CaLa2N in R-3m by r²SCAN+rVV10 -> average Bader charge of La 0.88 e, average Bader charge of N -1.83 e
LiTlS2 in I-42d by DFT-r2SCAN -> Tl 6s electron count per atom (filled states) 1.1, Tl 6s-band center vs. VBM (occupied states) -5.99 eV, Tl 6p electron count per atom (filled states) 1.4, S 3p electron count per atom (filled states) 4.8, S 3p-band center vs. VBM (occupied states) -1.50 eV
Al$_{5}$AuFe$_{4}$ in #123 by DFT-r2SCAN -> average Bader charge of Fe -1.63 e, average Bader charge of Au -1.61 e, average Bader charge of Al 1.62 e
Ba6PSe2Br3 in C2/m by r²SCAN+rVV10 -> Ba 5d PDOS at E$_{F}$ (states/eV/Ba atom) 0.62, P 3p PDOS at E$_{F}$ (states/eV/P atom) 0.040, Se 4p PDOS at E$_{F}$ (states/eV/Se atom) 0.027, Br 4p PDOS at E$_{F}$ (states/eV/Br atom) 0.027
CaFr$_{2}$I$_{2}$Cl$_{2}$ in #139 by r²SCAN+rVV10 -> average QTAIM atomic volume of Fr 43.3 Å3, average QTAIM atomic volume of Ca 13.6 Å3, average QTAIM atomic volume of I 57.7 Å3, average QTAIM atomic volume of Cl 33.2 Å3
LiSr$_{2}$BeB$_{3}$O$_{8}$ in #14 by DFT-r2SCAN -> B 2p electron count per atom (filled states) 1.1, B 2p-band center vs. VBM (occupied states) -4.14 eV, O 2p electron count per atom (filled states) 5.0, O 2p-band center vs. VBM (occupied states) -2.46 eV
NdCeGeCl$_{2}$ in #156 by r²SCAN+rVV10 -> m$_{e}$* in the ab plane 0.29 m0, m$_{e}$* along c 0.77 m0
Ca1 Ge4 Ni2 Y1 in No. 38 by DFT-r2SCAN -> CIELAB lightness 72, CIELAB a* (+ red, − green) -1, yellowness (b*) 2, C*$_{ab}$ 3
Zn$_{4}$AuZr in #191 by DFT-r2SCAN -> hyperbolic bandwidth 0.00 eV, average imaginary part of the interband relative permittivity (800–2500 nm) 28
Cs2Sn3Br8 in C2/m by r²SCAN+rVV10 -> Br 4p-band center vs. VBM (occupied states) -2.16 eV
Co2Ni3 in I4/mmm by DFT-r2SCAN -> shear elastic modulus 95.5 GPa, E-modulus 251 GPa, Poisson's ratio (μ) 0.31, crystallographic density D$_{x}$ 9.22 g/cc, hydrostatic bulk modulus 223 GPa, elastic anisotropy index Aᵁ 3.1 [expt.: Co0.4Ni0.6 (alloy, Fm-3m): Young's modulus 199.07 GPa (film, electrodeposited), density 9 g/cm³ (film, electrodeposited)]
β-NaBH$_{4}$ in #137 by DFT-r2SCAN -> splitting of the top two valence bands 0.00 eV
TaBaKS$_{4}$ in #11 by r²SCAN+rVV10 -> m$_{e}$* along b 0.70 m0, electron effective mass in a direction tilted 8 degrees from the c axis 1.4 m0, m$_{n}$* at 8° to the bc-plane normal 4.4 m0
SbAsTe$_{3}$ in #62 by r²SCAN+rVV10 -> shortest As–Te distance 2.64 Å, shortest Sb–Te distance 2.91 Å
Al$_{3}$W$_{2}$V$_{4}$C$_{3}$ in #15 by DFT-r2SCAN -> tungsten electric field gradient (V$_{zz}$) 8.92 ×10²¹ V/m², asymmetry parameter of the electric field gradient at W 0.00
C14H14O5 in P-1 by r²SCAN+rVV10 -> C 2p electron count per atom (filled states) 2.7, C 2p-band center vs. VBM (occupied states) -4.92 eV, H 1s electron count per atom (filled states) 0.7, H 1s-band center vs. VBM (occupied states) -5.14 eV, O 2p electron count per atom (filled states) 4.4, O 2p-band center vs. VBM (occupied states) -4.17 eV
PuAg$_{2}$CaCl$_{8}$ in #10 by r²SCAN+rVV10 -> mean atomic volume 26.3 A^3/atom
CrAsS$_{3}$ in #62 by r²SCAN+rVV10 -> Pugh ratio (K/G) 1.53, longitudinal acoustic velocity 4.27 km/s, S-wave velocity V$_{S}$ 2.52 km/s, average speed of sound 2.80 km/s, θ$_{D}$ 310 K, theoretical minimum κ$_{L}$ 0.72 W/m-K
SrCo(SeO4)2 in R-3 by r²SCAN+U -> shear elastic modulus 33.0 GPa, E-modulus 83.7 GPa, Poisson's ratio (μ) 0.27, crystallographic density D$_{x}$ 4.67 g/cc, hydrostatic bulk modulus 58.3 GPa, elastic anisotropy index Aᵁ 0.62
Fe$_{2}$Mg$_{3}$O$_{7}$ in #36 by r²SCAN+U -> stiffness coefficient c$_{44}$ 63.4 GPa, stiffness coefficient c$_{55}$ 70.8 GPa, stiffness coefficient c$_{66}$ 80.9 GPa
Nb$_{2}$Ge in #139 by DFT-r2SCAN -> stiffness coefficient c$_{11}$ 205 GPa, stiffness coefficient c$_{12}$ 182 GPa, stiffness coefficient c$_{13}$ 129 GPa, stiffness coefficient c$_{33}$ 338 GPa, stiffness coefficient c$_{44}$ 51.9 GPa, stiffness coefficient c$_{66}$ 158 GPa
TcYbSi$_{2}$O$_{7}$ in #5 by DFT-r2SCAN -> m$_{e}$* 25.00 m0
Ga$_{2}$MgTe$_{2}$Se$_{2}$ in #5 by r²SCAN+rVV10 -> mean atomic volume 28.5 A^3/atom
HgCu$_{2}$Ba$_{4}$Tl$_{2}$O$_{10}$ in #139 by r²SCAN+U -> mean atomic volume 17.0 A^3/atom [expt.: volume 16.53 Å³/atom (diffraction)]
NdAlH6 in R-3m by DFT-r2SCAN -> splitting of the top two valence bands 0.07 eV
Ba$_{7}$TiB$_{6}$O$_{18}$ in #148 by DFT-r2SCAN -> DOS effective mass m$_{d}$* of the conduction band 22 m0, conduction band effective density of states N$_{c}$ at 300 K 2.5e+21 per cm³, energy difference between the first and second conduction bands 0.02 eV, effective mass of holes 7.2 m0, hole density-of-states effective mass 14 m0, 300 K effective density of valence-band states N$_{V}$ 1.3e+21 per cm³
tetragonal spinel NbZnLiO$_{4}$ by r²SCAN shifted to the HSE06 gap -> refractive index in the long-wavelength limit 2.04, optical permittivity ε$_{opt}$ 4.15, real part of the complex refractive index at 589 nm 2.08, birefringence Δn at long wavelengths 0.005, 589 nm birefringence 0.009, Abbe's number 31
CaIn4Ga2 in P4/nbm by DFT-r2SCAN -> CIELAB lightness 86, CIELAB a* (+ red, − green) 0.00, yellowness (b*) -3, C*$_{ab}$ 3
PrPbTlBr$_{6}$ in #163 by r²SCAN+rVV10 (remark: 4f levels left out) -> calculated minimum direct energy gap 3.86 eV
Li2FeF4 in P21/c by DFT-HSE06 -> calculated minimum direct energy gap 4.35 eV
LuO$_{3}$H$_{3}$ in #148 by DFT-HSE06 -> calculated minimum direct energy gap 6.67 eV, calculated E$_{g}$^SOC 6.58 eV, calculated SOC-corrected minimum direct gap 6.62 eV
TlOsS$_{2}$O$_{8}$ in #12, Mössbauer hyperfine parameters of 189Os by DFT-r2SCAN -> Os isomer shift relative to a ¹⁸⁹Ir source 2.65 mm/s